Simulation summary

Task: estimate the r2SCAN+rVV10 result for wurtzite GaN with Sc on 41.7% of the cation sites, with the dopants filling whole columns along c (stress-free, Ga28Sc20N48 cell).
Answer: a 3.336 Å and c 5.164 Å

Q: What does r2SCAN give for Ru3LaSi2 (P6/mmm)?
A: The lattice constant a is 5.939 Å and the lattice constant c is 3.275 Å.
Experiment gives it a = 5.676, c = 3.558 Å (powder XRD at room temperature).

Q: What does LDA give for Al-substituted rutile TiO2 (8-f.u. supercell, 2 Al_Ti, 1 oxygen vacancy) (Cm (No. 8), one SQS, σ_ij = 0, ideal rutile frame with a ≤ b) (remark: not checked against measurements)?
A: The lattice constant a is 4.521 Å, the unit-cell dimension b is 4.521 Å, the lattice constant c is 2.918 Å, the V_f.u. is 29.81 Å3 and the maximum lattice angle deviation from 90° is 2.1 deg.

Q: What does PBEsol give for wurtzite GaN alloyed with Mg and W at 6.25% and 2.08% of the cation sites, respectively (zero pressure, one Ga44Mg3WN48 SQS) (remark: not checked against measurements)?
A: The a is 3.201 Å and the c is 5.196 Å.

Task: estimate the r2SCAN result for NaCl-type Al0.67Sc0.33N with zinc substituting for 12.5% of the cations and charge-balancing vacancies at 4.17% of the nitrogen positions (zero pressure, one Al26Sc16Zn6N46 SQS) (remark: not checked against measurements).
Answer: a 4.260 Å

Task: estimate the LDA result for anatase TiO2 with 2 Al for Ti and 2 interstitial Li in 8 formula units (lowest arrangement found, stress-free, space group P-4m2, the ideal anatase cell's axes a ≤ b) (remark: not checked against measurements).
Answer: lattice constant a 3.752 Å, unit-cell dimension b 3.752 Å, lattice constant c 9.279 Å and V_f.u. 32.66 Å3

Q: What does LDA give for rock-salt AlN doped with 4.17 at.% Lu (cation basis) (zero pressure, one Al46Lu2N48 SQS) (remark: not checked against measurements)?
A: The a is 4.050 Å.

Task: estimate the r2SCAN result for Mo (molybdenum) (Im-3m) (P = 8 GPa, hydrostatic and constant).
Answer: lattice constant a 3.122 Å
In the lab, Mo (bcc, Im-3m) at ambient pressure shows a = 3.147 Å (298 K).

Task: estimate the r2SCAN+rVV10 result for Al-substituted rutile TiO2 (16-f.u. supercell, 2 Al_Ti, 1 oxygen vacancy) (lowest arrangement found, (110) film at -2% biaxial strain, space group Fmm2, the ideal rutile cell's axes a ≤ b) (remark: not checked against measurements; the rutile cell can't hold a distortion that may lower it; for one orientation of the dopants).
Answer: lattice constant a 4.560 Å, unit-cell dimension b 4.560 Å, lattice constant c 2.882 Å, V_f.u. 29.92 Å3 and maximum lattice angle deviation from 90° 3.1 deg

Q: What does r2SCAN give for Bi5MgLa3 (P6_3/mcm) (remark: without dispersion, so weakly bound layers or chains may lie too far apart)?
A: The lattice constant a is 9.866 Å and the lattice constant c is 6.583 Å.

Q: What does RPBE give for CaCu5-type Cu5Sr (P6/mmm)?
A: The lattice constant a is 5.3555 Å and the lattice constant c is 4.0972 Å.
As measured, Cu5Sr (P6/mmm) has a = 5.261, c = 4.058 Å (diffraction).

Task: estimate the PBEsol result for lanthanum-doped Al0.75Sc0.25N, hexagonal BN-like polymorph with planarity enforced, 12.5% cation-site doping (zero pressure, one Al30Sc12La6N48 SQS) (remark: not checked against measurements).
Answer: a 3.557 Å and c 4.344 Å